First-principles data

[PBEsol] BaSr3Ca4Bi4S2 [Amm2, orthorhombic]: formation energy = -1.31 eV/atom
[PBEsol+U] In2MnZnF6 [Fm-3m, cubic], -2% uniaxial deformation along [110]: net magnetic moment μ = 0.50 μB/atom
[PET-OMAD-S (machine-learned potential)] NaLiLuSbS4 [P2/m, monoclinic]: Voigt–Reuss–Hill shear modulus = 26.98 GPa, Hill-averaged Young's modulus = 70.00 GPa, Poisson's ratio (Hill) = 0.297, polycrystalline longitudinal elastic wave velocity vl = 4.513 km/s, transverse elastic wave velocity in the polycrystal = 2.423 km/s, θD from elastic constants = 294.1 K
[PBEsol] MgIr2Ga2 [P4/mbm, tetragonal]: V/N = 15.1 Å³ per atom
[optB88-vdW] MgO [Pm-3m, cubic], pressurized to 4 GPa: V/N = 9.2 Å³ per atom [observed: MgO (Fm-3m) at ambient pressure: volume 9.31 Å³/atom (296 K, diffraction)]
[PBEsol+D3] KBaHgSb [P-43m]: calculated electronic band gap = 0.79 eV
[MACE-MPA-0 (machine-learned potential)] LiRhSe2 [R-3m, rhombohedral]: formation energy = -0.67 eV/atom
[PBEsol] Ta2W3Mo2 [R-3m, rhombohedral], -2% equibiaxial strain in (0001): V/N = 15.8 Å³ per atom
[PET-OMAD-S (machine-learned potential)] CsKNa2Zn4P4 [I4mm, tetragonal]: elastic modulus C44 = 7.94 GPa, Poisson's ratio (Hill) = 0.257, polycrystalline longitudinal elastic wave velocity vl = 3.498 km/s, transverse elastic wave velocity in the polycrystal = 2.000 km/s, θD from elastic constants = 234.4 K
[LDA] SiH4 [I-43m, cubic]: calculated smallest direct gap = 5.769 eV
[r2SCAN] Cu4In4Se7S [Imm2, orthorhombic], -2.4% uniaxial deformation along [010]: strain energy Es = 3.298 meV per atom, uniaxial stress (+ tensile, − compressive) = -1.755 GPa
[LDA] CoPd3 [R-3m, rhombohedral], pressurized to 5 GPa: net magnetic moment μ = 0.71 μB/atom [observed: CoPd3 (phase not stated) at ambient pressure: saturation moment per atom 0.84 μB]
[optB86b-vdW] Zn4Ag4Bi3Sb [I4mm, tetragonal]: DOS near EF (about ±0.4 eV) = 0.359 states/eV per atom
[PBEsol] NbAu6Ag [C2/m, monoclinic], -2.4% uniaxial deformation along [001]: V/N = 17.1 Å³ per atom
[r2SCAN] CsHg2P [I41/amd]: formation energy = 0.08 eV/atom
[rVV10] Mg2Pb4I11Br [Pm, monoclinic]: conduction-band effective mass = 0.27 mₑ
[PET-OMat-S (machine-learned potential)] gadolinium aluminum garnet (Gd3Al5O12): bulk elastic modulus = 166 GPa
[LDA] K2BaIrO4 [I-4m2]: highest spin moment of any atom = 1.502 μB
[PBEsol] Fe6PtNi [Fm-3m], +2.25% biaxial strain in the (110) plane, other dimensions held (remark: doubtful): net magnetic moment μ = 2.13 μB/atom
[r2SCAN] Ba2GeS3 [C2/c, monoclinic]: Ba-site bond length averaged over the 6 nearest neighbours = 3.157 Å
[HSE06] MnFe4Pt3 [Pmm2, orthorhombic] (remark: not the ground state; doubtful: the cell isn't fully relaxed): net magnetic moment μ = 2.31 μB/atom
[r2SCAN] LaMn2SiN [Cmcm, orthorhombic], +1.5% uniaxial deformation along [100] (remark: doubtful: the gap is so narrow that the bands may be crossed or inverted): calculated smallest direct gap = 0.221 eV
[r2SCAN] CaLa2Zn6 [P6/mmm], +1.5% uniaxial strain along [0001]: V/N = 22.6 Å³ per atom
[PBEsol] HfZrVS6 [P3m1]: highest spin moment of any atom = 1.411 μB